HgZn₃Te₄ [Cm, No. 8] was studied in MACE-MPA-0 (machine-learned potential) (remark: without LO-TO splitting), where its highest phonon wavenumber at q = 0 (without LO–TO splitting) equals 168 cm⁻¹.
V6WO12 [R-3] was studied in DFT-PBEsol, where its S-wave velocity of the polycrystalline material equals 3.570 km/s and its Debye characteristic temperature from elastic data equals 556.7 K.
The neutral point defect Mn(Ge) in MnAlGe (manganese aluminum germanide) [Pnma, No. 62] (24 atoms per supercell, pure elements as reference) was studied in MS1 (remark: doubtful: it includes the strain energy of another functional's geometry), where its E_f equals 2.13 eV.
Within HSE12s, Ba₄As₂ClI [P2/m, No. 10] is found to have a calculated largest eigenvalue gap in the neighborhood of the Fermi level of 1.697 eV and a calculated ε(lowest unoccupied) − ε(highest occupied) of 1.697 eV.
Within HSE12s, a LaCrF₆(001) slab [Fm-3m, No. 225] (12.6 Å thin film) is found to have a net spin moment of 0.38 Bohr magnetons per atom.
Within DFT (r2SCAN), a neutral W vacancy in W2Mo2Ir3Pt [Pmm2] (32-atom cell) is found to have an electronic DOS in a window of about ±0.4 eV centered on the Fermi energy of 0.666 states/eV per atom.
Fe substituting for Pt in Pt2CuAl2 [P4/mbm] (1 in 12) was studied in r2SCAN+rVV10, where its electronic DOS in a window of about ±0.4 eV centered on the Fermi energy equals 0.256 states/eV per atom.
Within rev-vdW-DF2, a Ti₄W(010) slab [P2₁/m, No. 11] (6.9 Å thin film) (remark: doubtful: it includes the strain energy of another functional's geometry) is found to have a specific surface energy of 2.19 J m-2.
Within r2SCAN0, the point defect Bi(Ta) (site 3 of 3) in Ta₃Nb₂V₂N₇ [P3m1, No. 156] (with 8.33% bismuth) is found to have a calculated largest eigenvalue gap in the neighborhood of the Fermi level of 0.718 eV and a calculated ε(lowest unoccupied) − ε(highest occupied) of 0.718 eV.
Within OFR2, BeZn₃Se₄ [P-43m, No. 215] is found to have a formation energy per atom of -0.77 eV/atom.
The neutral point defect V(Te) (next to 4 Zn) in MgZn₃S₃Te [P3m1, No. 156] (48 atoms per supercell, pure elements as reference) was studied in MACE-MPA-0 (machine-learned potential), where its E_f equals 2.21 eV.
Within hybrid DFT (HSE06), the (100) surface of BaRuIrAs2 [I-4m2] (8.2 Å film) (remark: doubtful: it includes the strain energy of another functional's geometry) is found to have a specific surface energy of 1.18 J m-2.
Within DFT (LDA), the (100) face of YNi₂B₂C (yttrium nickel borocarbide) [I4/mmm, No. 139] (7.0 Å thin film) is found to have a calculated band gap of 0.00 eV. Experiment gives bulk YNi2B2C (I4/mmm) a band gap of 0 eV (a metal, no gap).
Within DFT (LDA), Br substituting for O (site 1 of 3) in YCrO4F [C2/m] (1 in 16) is found to have a net spin magnetization integrated over the cell of 1 μ_B and a highest spin magnetic moment among all atomic sites of 0.925 μ_B.
Within HISS+SOC, a (100) thin film of AuIn₃ (t ≈ 10 Å, outermost In atoms replaced with Ag) is found to have a calculated band gap of 0.00 eV.
A free-standing 2D crystal of WMoS₄ [Cmm2, No. 35] (layer count 1) was studied in r2SCAN+D3(BJ), where its IP equals 6.04 eV.